At the GGA-PBEsol level, Cr1 O8 V3 in Cmmm ((001) in-plane biaxial strain of +1%) shows a volume of 10 Å³/atom.
In the lab, unstrained Ge (Fd-3m) shows a volume of 22.64 Å³/atom (298 K, diffraction). At the GFN1-xTB (tight binding) level, 4H-Ge ((0001) in-plane biaxial strain of -1.2%) shows a volume of 24 Å³/atom.